DFT results

In the lab, ZnMoO4 (P-1) shows a volume of 14.27 Å³/atom (diffraction). At the r²SCAN level, ZnMoO4 in P-1 shows a cell volume per atom of 14.4 A^3/atom.
According to r2SCAN+rVV10, a configurationally random alloy of Sn0.051W0.949S2 in R3m, #160 has a cell volume per atom of 18.4 A^3/atom.
At the r²SCAN level, Sc2SbSe in Pmmn shows a cell volume per atom of 23.4 A^3/atom.
According to r2SCAN+rVV10, a configurationally random alloy of HgTe0.262Se0.738 in P3221, #154 has a cell volume per atom of 27.5 A^3/atom.